Computed values

When Zn₄O₃S in No. 121 is calculated with optB88-vdW, the directional harmonic mean hole mass ⟨1/m_h*⟩⁻¹ is 0.412 m_0.
When Ge₃S₄Te₂ in No. 156 is calculated with r2SCAN-L, the density of states N(E) averaged over approximately E_F ± 0.2 eV is 0.494 states/eV per atom.
When NiPdSi2 in P4mm is calculated with PBEsol (remark: without LO-TO splitting), the highest optical phonon frequency at Γ is 391 cm⁻¹.
When In₂PdNi₅ in No. 139 is calculated with SevenNet-l3i5 (machine-learned potential) (remark: without LO-TO splitting), the highest optical phonon frequency at Γ is 263 cm⁻¹.
When MgAg₂S₂ in No. 14 is calculated with PBEsol, the E_form is -0.50 eV/atom.
We ran r2SCAN on TiHfGe₂O₈ in No. 12 and found that its incompressibility is 240 GPa.
When AgNaI₆ in No. 2 (+1.5% biaxial strain in the (001) plane, other dimensions held) is calculated with HSE06, the ⟨d_NN⟩ is 2.767 Å, the d_min(I–first shell) is 2.689 Å and the distance from iodine to the furthest atom in its first coordination sphere is 2.720 Å.
When CdSn₃S₄ in No. 221 (-0.8% biaxial strain in the (001) plane) is calculated with optB88-vdW, the density of states N(E) averaged over approximately E_F ± 0.2 eV is 0.148 states/eV per atom.
We ran r2SCAN-L on VS₂H in No. 160 (+3% uniaxial strain along [1-100], other dimensions held) and found that its directional harmonic mean hole mass ⟨1/m_h*⟩⁻¹ is 1.606 m_0.
When LiAlSe2 in I-42d is calculated with HSE06, the calculated lowest direct bandgap is 3.999 eV and the directional harmonic mean hole mass ⟨1/m_h*⟩⁻¹ is 0.565 m_0. Experimentally, LiAlSe2 (Pna21) has a band gap of 3.6 eV (powder, optical band gap).
When Ga₅CrY in No. 123 (spins ferromagnetic) is calculated with PBEsol, the density of states N(E) averaged over approximately E_F ± 0.4 eV is 0.427 states/eV per atom, the spin polarization P close to the Fermi level is -10.71 % and the largest local spin magnetic moment μ_spin is 2.250 μB.
We ran PBEsol on SnY₃Mg₂ in No. 164 (-1.2% biaxial strain in the (0001) plane) and found that its average volume per atom is 25.2 Å3/atom.
We ran HSE06 on keatite (SiO₂) (-0.75% uniaxial strain along [001]) and found that its calculated lowest direct bandgap is 7.501 eV. Measurements on unstrained SiO2 (P42/mnm) find an optical gap of 8.75 eV (single crystal, 290 K, optical absorption threshold).
We ran r2SCAN on Sc2CoNiO6 in P21/c and found that its largest local spin magnetic moment μ_spin is 0.899 μB.
We ran SevenNet-0 (machine-learned potential) on SnFeMn₁₄ in No. 38 (remark: without LO-TO splitting) and found that its highest optical phonon frequency at Γ is 310 cm⁻¹.
We ran PBEsol on Ba3SrTa2O9 in P63/m and found that its m_e* is 1.45 m_0.